HSE06+D3(BJ) gives a neutral Cu-on-As antisite in CuAsSe2 [Pnma] (32-atom cell) (remark: doubtful: the run may have ended in a false, metastable or unconverged electronic or spin state) a calculated widest band gap in the vicinity of the Fermi level of 0.506 eV and a calculated HOMO-LUMO energy gap ΔEHL of 0.000 eV.
vdW-DF gives a substitutional Ca impurity at the Sr site (CaSr) in SrO2 [#63] (substituted fraction x = 1/12) a calculated widest band gap in the vicinity of the Fermi level of 2.672 eV and a calculated HOMO-LUMO energy gap ΔEHL of 2.672 eV.
PBEsol gives a substitutional Ti impurity at the Zn site (TiZn) (site 2 of 3) in Zn3Mo2O9 [#11] (substituted fraction x = 1/6) a calculated widest band gap in the vicinity of the Fermi level of 2.567 eV and a calculated HOMO-LUMO energy gap ΔEHL of 0.000 eV.
r2SCAN+SOC predicts that P substituting for Sn (site 2 of 4) in Sn2GeSi2 [P1] (1 in 12) has a calculated widest band gap in the vicinity of the Fermi level of 0.214 eV and a calculated HOMO-LUMO energy gap ΔEHL of 0.000 eV.
TASK predicts that a substitutional Mo impurity at the Mg site (MoMg) in calcium titanate-type MgAl2O4 (substituted fraction x = 1/6) has a calculated widest band gap in the vicinity of the Fermi level of 2.862 eV and a calculated HOMO-LUMO energy gap ΔEHL of 2.515 eV.
HSE06 gives Si substituting for P in GaAlPAs [P3m1] (1 in 9) a calculated widest band gap in the vicinity of the Fermi level of 1.718 eV and a calculated HOMO-LUMO energy gap ΔEHL of 0.000 eV.
PBEsol predicts that a neutral Pb monovacancy (VPb) (site 2 of 3) in Pb3CdSn3Te7 [#1] (28-atom host supercell) has a calculated widest band gap in the vicinity of the Fermi level of 0.210 eV and a calculated HOMO-LUMO energy gap ΔEHL of 0.000 eV.
mTASK predicts that SnGe4S2Se3 [R3m] has a calculated widest band gap in the vicinity of the Fermi level of 0.452 eV and a calculated HOMO-LUMO energy gap ΔEHL of 0.452 eV.
DSH predicts that MgCdZnTe3 [#44] has a calculated widest band gap in the vicinity of the Fermi level of 2.615 eV and a calculated HOMO-LUMO energy gap ΔEHL of 2.615 eV.
PBE0-1/3 gives the neutral O self-interstitial (O_i) in SrMgS2O8 [#148] (48-atom host supercell) a calculated widest band gap in the vicinity of the Fermi level of 9.105 eV and a calculated HOMO-LUMO energy gap ΔEHL of 9.105 eV.
r2SCANh predicts that a neutral In vacancy (site 2 of 2) in In2Ga2S3Se [R3m] (32-atom cell) (remark: doubtful: the moment doesn't fit the electron count, so bands are partly filled on this k-mesh) has a calculated widest band gap in the vicinity of the Fermi level of 1.597 eV, a calculated HOMO-LUMO energy gap ΔEHL of 0.000 eV, a cell spin magnetic moment of 0.750 μ_B and a maximum local spin moment of 0.251 μ_B.
PBEsol predicts that Zn replacing B (site 1 of 5) in orthorhombic magnesium heptaboride [Imma] (1 in 28) has a calculated widest band gap in the vicinity of the Fermi level of 0.719 eV and a calculated HOMO-LUMO energy gap ΔEHL of 0.000 eV. In the lab, undoped MgB7 (Imma) shows a band gap of 1.9 eV (single crystal, UV-vis spectroscopy).
r2SCAN+D3(BJ)-ATM predicts that a substitutional Br impurity at the I site (BrI) in KICl2 [#166] (substituted fraction x = 1/7) has a calculated widest band gap in the vicinity of the Fermi level of 2.227 eV and a calculated HOMO-LUMO energy gap ΔEHL of 2.227 eV.
r2SCANh predicts that Rb2Mn3S4 [#12] (remark: not the ground state) has a calculated widest band gap in the vicinity of the Fermi level of 2.066 eV, a calculated HOMO-LUMO energy gap ΔEHL of 2.066 eV and a maximum local spin moment of 4.423 μ_B.
DD-RSH-CAM predicts that a substitutional N impurity at the O site (NO) in BiGaO3 [#148] (substituted fraction x = 1/24) has a calculated widest band gap in the vicinity of the Fermi level of 4.146 eV, a calculated HOMO-LUMO energy gap ΔEHL of 4.146 eV, a cell spin magnetic moment of 1 μ_B and a maximum local spin moment of 0.763 μ_B.
PBEsol predicts that a substitutional O impurity at the N site (ON) (site 2 of 4) in Sc5Al3N8 [#10] (substituted fraction x = 1/16) has a calculated widest band gap in the vicinity of the Fermi level of 0.428 eV and a calculated HOMO-LUMO energy gap ΔEHL of 0.000 eV.
PBE0@PBE gives a neutral W-on-Mo antisite (site 1 of 2) in W2Mo2Se3Te5 [P3m1] (36-atom cell) a calculated widest band gap in the vicinity of the Fermi level of 1.748 eV and a calculated HOMO-LUMO energy gap ΔEHL of 1.748 eV.
PBEsol predicts that boron substituting for zinc in triclinic N6 Zn1 [#1] (1 in 4) (remark: doubtful: it relaxed to a cell whose proportions differ from the given one's by over 8%) has a calculated widest band gap in the vicinity of the Fermi level of 1.443 eV and a calculated HOMO-LUMO energy gap ΔEHL of 0.876 eV.
HSE06 predicts that a neutral Ge vacancy (site 1 of 2) in Si4CGe3 [Pmm2] (32-atom cell) has a calculated widest band gap in the vicinity of the Fermi level of 0.338 eV and a calculated HOMO-LUMO energy gap ΔEHL of 0.338 eV.
PBEsol predicts that a neutral Cd monovacancy (VCd) (site 1 of 4) in MgCd2Te3 [#8] (36-atom host supercell) has a calculated widest band gap in the vicinity of the Fermi level of 1.200 eV and a calculated HOMO-LUMO energy gap ΔEHL of 0.000 eV.
HSE06 gives a substitutional Mg impurity at the Mn site (MgMn) in Rb2MnF5 [#123] (substituted fraction x = 1/4) (remark: doubtful) a calculated widest band gap in the vicinity of the Fermi level of 2.335 eV.
LDA gives a substitutional Ir impurity at the Ge site (IrGe) in Ge2N2O [#8] (substituted fraction x = 1/12) (remark: doubtful) a calculated widest band gap in the vicinity of the Fermi level of 0.638 eV.
HSE06 gives neutral Sn on the Si site (SnSi) (site 2 of 5) in SnSi11 [#21] (48-atom host supercell) a calculated widest band gap in the vicinity of the Fermi level of 0.944 eV and a calculated HOMO-LUMO energy gap ΔEHL of 0.944 eV.
PBE0-1/3 predicts that a substitutional Ge impurity at the Fe site (GeFe) in clinopyroxene LiFeSi2O6 [#15] (substituted fraction x = 1/4) (remark: not the ground state; doubtful) has a calculated widest band gap in the vicinity of the Fermi level of 3.331 eV.
HSE06 predicts that In2GaAlAs4 [#121] has a calculated widest band gap in the vicinity of the Fermi level of 1.169 eV and a calculated HOMO-LUMO energy gap ΔEHL of 1.169 eV.
DD-r2SCANH gives a substitutional Re impurity at the Sc site (ReSc) in 2H-ScCuO2 (12.5% Re substitution) (remark: doubtful) a calculated widest band gap in the vicinity of the Fermi level of 1.461 eV and a calculated HOMO-LUMO energy gap ΔEHL of 1.461 eV. Measurements on undoped ScCuO2 (phase not stated) find a band gap of 3.5 eV.
DD-PBE0 predicts that a neutral S vacancy (site 2 of 4) in AuAsS4 [P-1] (36-atom cell) has a calculated widest band gap in the vicinity of the Fermi level of 1.898 eV and a calculated HOMO-LUMO energy gap ΔEHL of 1.898 eV.
r2SCAN+SOC predicts that Ga3Al2PAs4 [P1] has a calculated widest band gap in the vicinity of the Fermi level of 1.660 eV and a calculated HOMO-LUMO energy gap ΔEHL of 1.660 eV.
evGW@r2SCAN predicts that CaAl2O4 [#11] has a calculated widest band gap in the vicinity of the Fermi level of 8.218 eV and a calculated HOMO-LUMO energy gap ΔEHL of 8.218 eV.
r2SCAN+SOC predicts that a substitutional Te impurity at the Br site (TeBr) (site 2 of 2) in Tl2InBiBr6 [#146] (substituted fraction x = 1/18) (remark: doubtful) has a calculated widest band gap in the vicinity of the Fermi level of 0.329 eV.
HSE06 gives Pt substituting for Mg (site 2 of 2) in Mg2SiO4 [P-3m1] (12.5% Pt) a calculated widest band gap in the vicinity of the Fermi level of 2.896 eV, a calculated HOMO-LUMO energy gap ΔEHL of 2.896 eV, a cell spin magnetic moment of 2 μ_B and a maximum local spin moment of 1.342 μ_B. Measurements on undoped Mg2SiO4 (forsterite, Pnma) find an optical gap of 7.5 eV (single crystal, onset of absorption, possibly excitonic, band gap may be higher, optical transmission).
HSE06 predicts that a substitutional Ni impurity at the Mg site (NiMg) in wolframite-type MgWO4 (substituted fraction x = 1/8) has a calculated widest band gap in the vicinity of the Fermi level of 4.706 eV, a calculated HOMO-LUMO energy gap ΔEHL of 4.706 eV, a cell spin magnetic moment of 2 μ_B and a maximum local spin moment of 1.760 μ_B. Experiment gives undoped MgWO4 (wolframite, monoclinic, P2/c) a band gap of 4.06 eV.